PBEsol gives As1 Mn1 Sb1 V1 in P3m1, no. 156 an E_form of -0.15 eV/atom.

PBE+U gives TmGdCo12P7 in P-6 an E_form of -0.80 eV/atom.

PBE+U gives Cu5CdVO6 in Cc an E_form of -1.15 eV/atom.

vdW-DF gives Bi1 Br1 S1 in Pmmn, no. 59 an E_form of -0.75 eV/atom. In the lab, Bi1 Br1 S1 (Pnma) shows a formation enthalpy of -168 kJ/mol, or -0.581 eV per atom (give or take 0.02, at 298 K, from decomposition pressures).